formula, space group, experiment, method, volume [Å³ per atom]
ZnH4C4O4, C2/c, "volume 10.05 Å³/atom (125 K, diffraction)", r²SCAN+rVV10, 9
BiSc4Te3, "P-3m1, no. 164", -, r²SCAN+rVV10, 26
FeNi3Se4, "P-3m1, no. 164", -, r2SCAN meta-GGA, 16
Cu, Im-3m, Cu (Fm-3m): volume 11.81 Å³/atom (diffraction), r2SCAN meta-GGA, 11